DFT results

Q: What does PBEsol give for TiV2CrC4 in No. 160 (+0.75% equibiaxial strain in (0001))?
A: The atomic volume is 8.9 A^3/atom.

Task: estimate the PET-OMat-S (machine-learned potential) result for Fe2CoMn3 in No. 10 (pressure: 12 GPa).
Answer: atomic volume 10.0 A^3/atom

Q: What does PBEsol give for rutile SnO2 (uniaxial strain ε = +0.8% along [110])?
A: The atomic volume is 12.2 A^3/atom.
In experiments on unstrained SnO2 (P42/mnm), the volume is 11.91 Å³/atom (diffraction).

Q: What does vdW-DF-C09 give for ordered Zr0.5Ti0.5Se2 in No. 10?
A: The atomic volume is 22.9 A^3/atom.
In experiments on it, the volume is 23.13 Å³/atom (diffraction).

Q: What does HSE06 give for Na3AlF6 in No. 139 (pressure: 15 GPa)?
A: The atomic volume is 11.7 A^3/atom.
As measured, Na3AlF6 (P21/c) at ambient pressure has a volume of 11.74 Å³/atom (diffraction).

Task: estimate the rev-vdW-DF2 result for GaS in R-3m (at 2 GPa).
Answer: atomic volume 20.7 A^3/atom
In experiments on GaS (P63/mmc) at ambient pressure, the volume is 21.57 Å³/atom (diffraction).

Q: What does rVV10 give for Pb2Sc2S3Po2 in P-3m1?
A: The atomic volume is 27.6 A^3/atom.

Q: What does r2SCAN+D3(BJ) give for C18H8N4O2 in No. 14 (pressure: 1 GPa)?
A: The atomic volume is 9.1 A^3/atom.
Experiment gives C18H8N4O2 (P21/c) at ambient pressure a volume of 10.16 Å³/atom (296 K, diffraction).

Task: estimate the PBEsol result for Y4Rh2Co2BC in I4/mmm (-1.5% uniaxial strain along [001]).
Answer: atomic volume 17.1 A^3/atom

Q: What does SevenNet-l3i5 (machine-learned potential) give for NiCoGe in No. 194?
A: The atomic volume is 11.7 A^3/atom.

Task: estimate the PET-OMat-S (machine-learned potential) result for LaNi7O12 in No. 204 (pressure: 9 GPa).
Answer: atomic volume 9.4 A^3/atom

Task: estimate the PBEsol result for Hf2Nb3N4 in No. 164.
Answer: atomic volume 11.9 A^3/atom

Task: estimate the PBEsol result for InAlPAs in No. 156.
Answer: atomic volume 24.1 A^3/atom

Task: estimate the PBEsol result for Fe3Al2Si in No. 164 (+2% equibiaxial strain in (0001)).
Answer: atomic volume 11.3 A^3/atom

Q: What does LDA give for CBrN in No. 129 (pressure: 1 GPa)?
A: The atomic volume is 18.9 A^3/atom.

Task: estimate the PBEsol result for NiSeTe in P213 (at 2.5 GPa).
Answer: atomic volume 18.2 A^3/atom